Simulation summary

Crystal & Space group & System & Theory & Result & measured \\
\hline
BaZnSnAs2 & P-3m1 & - & r2SCAN & V/N 28 Å3/atom & - \\
SrCaO2 & I41/amd & - & r²SCAN+rVV10 & density 4.32 g/cc; energy above the lowest-energy combination of other phases 35 meV atom⁻¹; cohesion energy 5.59 eV per atom & - \\
Li8O(BO3)2 & P-1 & - & the RPA on the volume (on PBEsol's orbitals) & V0 (RPA) 8.47 Å3/atom & - \\
La2O2NF & C2/m, monoclinic & - & HSE06 & calculated E_gap 1.4 eV & - \\
CsInP2 & C2221, orthorhombic & - & r²SCAN+rVV10 & magnetic moment per atom 0.0 μB per atom & - \\
SrTiF4 & I41/amd, tetragonal & - & r2SCAN & calculated E_gap 1.6 eV & - \\
PtGeAs & P213, cubic & - & r2SCAN & density 10.33 g/cc; energy above the lowest-energy combination of other phases 87 meV atom⁻¹; cohesion energy 4.52 eV per atom; density of states at the Fermi energy 0.72 per eV per atom & - \\
CsMgScSe3 & Cmcm, orthorhombic & - & HSE06 under pressure (with r²SCAN+rVV10's cells and pressures) & derivative of the minimum direct HSE06 bandgap with respect to ln V 1.00 eV & - \\
Fe4Co5Ga & C2/m, monoclinic & - & r2SCAN & ΔEf -0.2 eV per atom & - \\
Ba2NiTeO6 & R-3m, rhombohedral & - & r²SCAN+U & density 6.61 g/cc; energy above the lowest-energy combination of other phases -44 meV atom⁻¹ & - \\
ordered MnBr0.5Cl1.5 & P21, monoclinic & - & r²SCAN+U & calculated E_gap 3.8 eV & - \\
SrGa4 & I4/mmm, tetragonal & - & PBE & magnetic moment per atom 0.0 μB per atom & - \\
LiYZr7O16 & F-43m, cubic & - & HSE06 & density 6.01 g/cc; energy above the lowest-energy combination of other phases 108 meV atom⁻¹ & - \\
KCuAu2S2 & C2/c & - & r2SCAN & V/N 25 Å3/atom & - \\
UPtSn & F-43m, cubic & - & HSE06 & calculated min. direct gap 1.06 eV & - \\
KHTeO4 & C2/c & - & r2SCAN & V/N 14 Å3/atom & - \\
TiCo2Ni & P4/mmm, tetragonal & kelvin: 600 & PBEsol+DMFT at 600 K, paramagnetic & DMFT gap in the paramagnetic phase 0.0 eV & - \\
K3Cu2Mn2F12 & P2, monoclinic & - & r²SCAN+U & magnetic moment per atom 0.4 μB per atom & - \\
PH2Cl & Pnma, orthorhombic & - & r²SCAN+D4 & ΔEf -0.3 eV per atom & - \\
K2RuF6 & C2/m, monoclinic & - & r²SCAN+rVV10 & magnetic moment per atom 0.0 μB per atom & - \\
Cs4BaU3O12 & Im-3, cubic & - & r2SCAN & mean sound velocity (Debye average) 2.82 km s⁻¹; maximum sound velocity over all directions 4.57 km s⁻¹; minimum sound velocity over all directions 2.35 km s⁻¹; longitudinal acoustic impedance of the polycrystalline aggregate 30.2 MRayl; amorphous limit of the lattice thermal conductivity at 300 K from the Cahill model 0.70 W m⁻¹ K⁻¹ & - \\
RbNbWO6 & P3, trigonal & - & r2SCAN & density 5.05 g/cc; cohesion energy 6.14 eV per atom & - \\
MoBr2F & Cmcm, orthorhombic & - & r²SCAN+U+rVV10 & V/N 26 Å3/atom & - \\
Rb2NaLuF6 & Fm-3m & - & PBE & ΔEf -3.3 eV per atom & - \\
PbPd2O6 & R-3 & - & r²SCAN+rVV10 & density 7.94 g/cc; cohesion energy 3.84 eV per atom & - \\
RbMgAlF6 & F-43m, cubic & - & r²SCAN0 & V/N 13 Å3/atom & - \\
CaAl2O4 & P21/m, monoclinic & compare: mixture & PBEsol & V_PBEsol 10.32 Å3/atom; E_f (PBEsol) -3.123 eV per atom & CaAl2O4 (P21/c): volume = 12.76 Å³/atom (diffraction); CaAl2O4 (amorphous): formation enthalpy = -550 kcal/mol \\
Sr3PbH2 & Cmcm, orthorhombic & - & r²SCANh & calculated E_gap 0.7 eV & - \\
wulfenite (PbMoO4) & - & pH: 5 9, window: concentration & a Pourbaix diagram (PBE, with tabulated energies of ions and oxides) & max. ΔG_pbx (pH 5 to 9, 0.6 to 1 V) 0.00 eV per atom; maximum fraction of atoms other than O and H dissolved or released as gas at pH 5 to 9 and 0.6 to 1 V 0.0 %; volume of O-bearing solid decomposition products relative to the original material where it is least stable (pH 5 to 9, 0.6 to 1 V) 0.0; decimal logarithm of the peak solubility in mol/kg for 5 ≤ pH ≤ 9 and 0.6 V ≤ E ≤ 1 V -7.8 & - \\
Tl2CdSnTe4 & I-42m, tetragonal & - & r2SCAN & ΔEf -0.4 eV per atom & - \\
Mg5Ni2O8 & P-1, triclinic & - & r²SCAN+U & magnetic moment per atom 0.1 μB per atom & - \\
Ba2N & R-3m, rhombohedral & - & vdW-DF3-opt2 & ΔEf -0.6 eV per atom & - \\